formula	space group	system	functional	result	experiment
tetragonal RuRhPt2Al4	P4mm, #99	-	DFT-r2SCAN	electronic DOS in a window of about ±0.2 eV centered on the Fermi energy 0.272 states/eV per atom	-
orthorhombic Y2Ru2Zn	Immm, #71	[010], [100] shear strain component = +3.6%	DFT (LDA)	electronic DOS in a window of about ±0.2 eV centered on the Fermi energy 0.811 states/eV per atom; ΔE vs. the undeformed cell 3.378 meV/atom; shearing stress 1.653 GPa	-
trigonal Pd3TeSe5	P3m1, #156	-	DFT-r2SCAN	electronic DOS in a window of about ±0.2 eV centered on the Fermi energy 0.424 states/eV per atom	-
hcp iridium	P63/mmc, #194	-	MS2	electronic DOS in a window of about ±0.2 eV centered on the Fermi energy 1.173 states/eV per atom	-
Au2CoSnS4	I-42m	-	DFT-r2SCAN	electronic DOS in a window of about ±0.2 eV centered on the Fermi energy 0.619 states/eV per atom	-
tetragonal TaIr2Cu	I4/mmm, #139	-	DFT (LDA)	electronic DOS in a window of about ±0.2 eV centered on the Fermi energy 0.538 states/eV per atom; avg. Fermi velocity vF 5.355 10⁵ m/s	-
cubic CaMgLaAg	F-43m, #216	-	WC	electronic DOS in a window of about ±0.2 eV centered on the Fermi energy 0.836 states/eV per atom; avg. Fermi velocity vF 3.418 10⁵ m/s	-
Fe3Si	Fm-3m	-2.4% uniaxial strain along [001], other dimensions held	DFT-HSE06	electronic DOS in a window of about ±0.2 eV centered on the Fermi energy 0.290 states/eV per atom; electron spin polarization in an energy window around EF -18.53 %; maximum local spin moment 2.920 μ_B	unstrained Fe3Si (DO3 ordered, Fm-3m): ordered moment 1.35 μB (for Fe, polarized neutron diffraction)
tetragonal ZrRh2Li	P4/mmm, #123	-	DFT-HSE06	electronic DOS in a window of about ±0.2 eV centered on the Fermi energy 0.342 states/eV per atom; avg. Fermi velocity vF 6.650 10⁵ m/s; GH 62.97 GPa; Hill Young's modulus EH 166.2 GPa; elastic stiffness coefficient c11 210.0 GPa; elastic stiffness coefficient c12 106.1 GPa	-
tetragonal Mg2NiAg	P4/mmm, #123	-	vdW-DF-cx	electronic DOS in a window of about ±0.2 eV centered on the Fermi energy 0.464 states/eV per atom; avg. Fermi velocity vF 6.304 10⁵ m/s	-
tetragonal Bi2GeS	I-42d, #122	-	DFT-r2SCAN	electronic DOS in a window of about ±0.2 eV centered on the Fermi energy 0.436 states/eV per atom	-
LaNiO2	P4/mmm	-2% biaxial strain in the (100) plane	DFT-HSE06	electronic DOS in a window of about ±0.2 eV centered on the Fermi energy 0.060 states/eV per atom; electron spin polarization in an energy window around EF 67.49 %; maximum local spin moment 1.000 μ_B	-